EV93 predicts that ZrSSe in Pmn21 has an average electron effective mass of 1.10 m₀. DD-r2SCANH gives CH₈N₄O₄S in P-1, #2 (at a pressure of 1.5 GPa) a calculated energy gap of 9.40 eV. LAK gives InSc₄N₅ in I4/m, #87 (+1.5% (001) biaxial strain) a mean atomic volume of 12.2 Å³ per atom. Experiment gives unstrained Mo (Im-3m) a volume of 15.58 Å³/atom (diffraction). r2SCAN predicts that Mo in Im-3m (-2.25% biaxial strain in the (111) plane) has a mean atomic volume of 15.4 Å³ per atom. HSE06 predicts that CrHfF₆ in I4/mmm, #139 (antiferromagnetic order between adjacent (110) planes) has a calculated energy gap of 3.86 eV. SevenNet-0 (machine-learned potential) gives FePt₄PdSb in P4/mmm, #123 a C44 of 55.53 GPa, a frequency of the highest optical mode at Γ in the computed cell of 188.9 cm-1, a νH of 0.361, a polycrystalline longitudinal sound velocity of 3.980 km/s, a polycrystalline transverse sound velocity of 1.858 km/s and an elastic Debye temperature θD of 241.5 K. HISS predicts that MgFe₂B₂ in I4/mmm, #139 has a density of states within about 0.4 eV of the Fermi energy of 0.178 states/eV per atom and a largest on-site spin moment of 2.138 μB. r2SCAN gives Bi₃GaS₃Te₃ in Pm, #6 (+2.4% (001) biaxial strain) a median optical transition energy E_med of 3.060 eV. r2SCAN+SOC predicts that La₄AsPTe₂ in Pmm2, #25 (-2% (001) biaxial strain) has a density of states within about 0.2 eV of the Fermi energy of 0.333 states/eV per atom. PBEsol gives Fe₂Cu₄SeS₃ in Cm, #8 a density of states within about 0.2 eV of the Fermi energy of 0.483 states/eV per atom. PET-OMat-S (machine-learned potential) predicts that HfMnRhNi in F-43m, #216 (remark: without LO-TO splitting) has a highest-frequency Γ mode without LO–TO splitting of 192 cm-1. HSE06 gives HfTi₂PdNi₃Sb₄ in Pm, #6 a ΔHf of -0.60 eV/atom. PET-OMat-S+D3(BJ) (machine-learned potential) predicts that Cs₂SCl₂Br₄ in I4/mmm, #139 has a C44 of 8.34 GPa, a νH of 0.264, a polycrystalline longitudinal sound velocity of 2.371 km/s, a polycrystalline transverse sound velocity of 1.342 km/s and an elastic Debye temperature θD of 139.0 K. SevenNet-0 (machine-learned potential) predicts that HfRhP in Pnma, #62 (+1.5% (001) biaxial strain) has an E(ε) − E(0) of 2.651 meV atom⁻¹ and an average of the two in-plane principal stresses (tension taken as positive) of 1.844 GPa. PBEsol gives Na₂NbVS₄ in P-6m2, #187 a bulk modulus of 82 GPa. In experiments on TaNi3 (Pmmn), the volume is 12.22 Å³/atom (diffraction). r2SCAN+rVV10 predicts that D0a TaNi₃ has a mean atomic volume of 11.9 Å³ per atom.